Simulation summary

## VHfN2 (P4/mmm)
r2SCAN results
remark: doubtful
total magnetic moment per atom: 0.5 μB/atom

## W4Ta (C2/m)
PET-OMat-S (machine-learned potential) results
enthalpy of formation: -0.1 eV/atom

## AlCl3, 2D sheet, -1% biaxial strain in its plane
PBE results
remark: doubtful
direction-averaged hole mass mh (harmonic mean): 1.945 mₑ

## YCd3 (Fm-3m), at 4 GPa
LDA results
V/N: 20 Å³ per atom
measured: YCd3 (Fm-3m) at ambient pressure: volume = 25.45 Å³/atom (diffraction)